Calculated properties

formula, space group, case, expt., functional, remark, mean atomic volume [Å3/atom]
Ti2Y2SiGe, "Imma, no. 74", -, -, HSE06 hybrid DFT, -, 20.7
Al2ZnTi3, "P4/mmm, no. 123", -, -, HSE12, -, 15.8
H (hydrogen), "Pa-3, no. 205", -, -, PET-OMAD-S+D3(BJ) (machine-learned potential), -, 11.2
AlWNbTi, "P4mm, no. 99", P = 7.5 GPa, -, vdW-DF3-opt2, -, 15.6
Al2InP3, "Imm2, no. 44", (001) in-plane biaxial strain of -1.2%, -, DFT (PBEsol), -, 21.6
In3Co2Mn, "Cmmm, no. 65", -, -, r2SCAN+rVV10, -, 18.2
Hg3Na2KSbP, "R3m, no. 160", -, -, r2SCAN meta-GGA, -, 30.6
NbV2N, C2/m, -, -, DFT (PBEsol), -, 12.2
AlTiC2, "P4/mmm, no. 123", -, -, BEEF-vdW, -, 10.0
Zn2CdSeTe2, "P2, no. 3", -, -, HISS, -, 25.6
FeAgNaBr4, "P2/m, no. 10", -, -, DFT (PBEsol), -, 26.5
Mg2PN3, Cmc21, +1% uniaxial strain along [001], unstrained Mg2PN3 (Cmc21): volume = 10.87 Å³/atom (diffraction), BLYP, -, 11.3
spinel magnesium orthogermanate, -, P = 3 GPa, Mg2GeO4 (Fd-3m) at ambient pressure: volume = 10.01 Å³/atom (diffraction), PET-OMat-S (machine-learned potential), -, 10.2
HfVGe, P4/nmm, -, -, r2SCAN meta-GGA, -, 16.4
PdIrMg4Ge2, "P-6m2, no. 187", -, -, r2SCAN-L, -, 17.5
PtNiV6, "Pm-3, no. 200", -, -, DFT (PBEsol), -, 12.9
RuV3, "Cmcm, no. 63", -, -, DFT (PBEsol), -, 12.9
In2GeO, "R-3m, no. 166", -, -, r2SCAN meta-GGA, -, 19.7
Sn2SrBaS6, "Amm2, no. 38", -, -, DFT (PBEsol), -, 23.2
In2IClBr4, "P1, no. 1", -, -, DFT-LDA, -, 30.6
VO3, P6322, -, -, DFT-LDA, doubtful, 10.9
Zn2SnMg2O5, "R3m, no. 160", -, -, DFT (PBEsol), -, 12.9
CdSiP2, I-42d, at 0.5 GPa, -, DFT (PBEsol), -, 20.8
L12 Rh3V, -, under uniaxial strain of -1.5% in the [111] direction, unstrained Rh3V (Pm-3m): volume = 13.66 Å³/atom (diffraction), MACE-MPA-0 (machine-learned potential), -, 13.8